Computed values

C<sub>2</sub>GaTa in P3m1, No. 156
functional: PET-OMAD-S (machine-learned potential)
G<sub>VRH</sub>: 50.61 GPa
E<sub>Hill</sub>: 137.3 GPa
elastic stiffness c11: 258.8 GPa
elastic stiffness c12: 142.2 GPa
elastic stiffness c13: 103.0 GPa
elastic stiffness c33: 232.1 GPa

wurtzite AlN in P6<sub>3</sub>mc, No. 186, (0001) biaxial strain, ε = -0.5%
functional: DFT (LDA)
cell volume per atom: 10.1 Å3/atom
experiment: unstrained AlN (P63mc): volume 10.43 Å³/atom (diffraction)

O<sub>5</sub>TaV in P2/m, No. 10
functional: DFT (LDA)
remark: doubtful
m<sub>e</sub>*: 0.78 mₑ

Se<sub>10</sub>Ta<sub>3</sub>V in Cm, No. 8
functional: DFT-PBEsol
DOS near E<sub>F</sub> (about ±0.4 eV): 0.516 states/eV per atom

GeSiZr in F222, No. 22
functional: DFT-PBE
remark: doubtful: it includes the strain energy of another functional's geometry
formation energy from the elements: -0.53 eV/atom

švenekite (As<sub>2</sub>CaH<sub>4</sub>O<sub>8</sub>)
functional: DFT-PBE
lattice parameter a: 5.768 Å
b: 7.972 Å
cell length c: 8.770 Å
mass density: 3.076 g/cm3
average nearest-neighbor distance: 1.365 Å
experiment: a = 8.558, b = 7.697, c = 5.721 Å (single crystal, single-crystal diffraction, on the paper's own axes)

As<sub>2</sub>In<sub>7</sub>P<sub>5</sub> in Imm2, No. 44, Imm2 ordered phase, 29% dissimilar pairs
functional: PET-OMat-S (machine-learned potential)
formation energy from the elements: -0.23 eV/atom

GeMoSi<sub>3</sub>Ti<sub>3</sub> in Pmm2, No. 25, (100)-plane biaxial strain: +2.4%, cell clamped out of plane
functional: DFT-r2SCAN
DOS near E<sub>F</sub> (about ±0.2 eV): 0.535 states/eV per atom
E<sub>strain</sub>: 16.04 meV per atom
mean in-plane stress (negative in compression): 6.931 GPa

Ag2GeO2 in C2/c
functional: DFT-PBEsol
minimum first-shell distance around O: 1.921 Å
longest O–neighbour distance in the first coordination sphere: 2.202 Å

Ca<sub>2</sub>O<sub>6</sub>SnTi in I4/m, No. 87
functional: DFT-PBEsol
formation energy from the elements: -2.74 eV/atom

CaCd<sub>2</sub>O<sub>4</sub>Zn in Pm, No. 6, +3.6% [010]/[001] shear strain
functional: PET-OMat-S (machine-learned potential)
E<sub>strain</sub>: 1.311 meV per atom
τ: 0.725 GPa

AlSe, sheet
functional: DFT-PBEsol
electron affinity: 3.58 eV

Cd<sub>2</sub>ISb in R-3m, No. 166
functional: rev-vdW-DF2
remark: doubtful: it includes the strain energy of another functional's geometry
formation energy from the elements: -0.26 eV/atom

BiLiO<sub>3</sub> in R3c, No. 161
functional: LAK
reciprocal of the direction-averaged inverse hole effective mass: 1.991 mₑ

SSeZr, sheet, at the lattice parameters of SnSSe
functional: DFT-PBE
reciprocal of the direction-averaged inverse hole effective mass: 0.216 mₑ

O<sub>6</sub>Pb<sub>2</sub>TaZr in P4/mmm, No. 123
functional: DFT-r2SCAN
cell volume per atom: 13.9 Å3/atom

GaAlSb2 in P-4m2
functional: DFT (LDA)
cell volume per atom: 28.1 Å3/atom

CSi in P6<sub>3</sub>mc, No. 186, (0001) biaxial strain, ε = +0.8%
functional: GFN1-xTB (tight binding)
E<sub>strain</sub>: 2.197 meV per atom
mean in-plane stress (negative in compression): 3.841 GPa

AlBN2 in R3m, -0.5% uniaxial strain along [0001]
functional: DFT-PBEsol
remark: doubtful
reciprocal of the direction-averaged inverse hole effective mass: 0.700 mₑ

O<sub>2</sub>Ti(B) in C2/m, No. 12
functional: Buckingham (force field)
cell volume per atom: 11.9 Å3/atom
experiment: TiO2 (P42/mnm): volume 10.41 Å³/atom (diffraction)

Sn3Ge5 in P-43m
functional: MACE-MPA-0 (machine-learned potential)
cell volume per atom: 27.4 Å3/atom

Ge<sub>3</sub>O<sub>8</sub>Sn in P2, No. 3, uniaxially strained by +1% along [001]
functional: HSE06@PBE
theoretical direct gap E<sub>g</sub>,dir: 3.275 eV

Hf<sub>3</sub>O<sub>8</sub>Zr in Amm2, No. 38, (010) biaxial strain, ε = +0.75%
functional: DFT-PBEsol
longest Hf–neighbour distance in the first coordination sphere: 2.064 Å
out-of-plane strain ε<sub>⊥</sub> for the (010) orientation: -0.584 %

Li2MgTl in Fm-3m
functional: DFT-PBE
cell volume per atom: 19.4 Å3/atom
experiment: volume 19.68 Å³/atom (diffraction)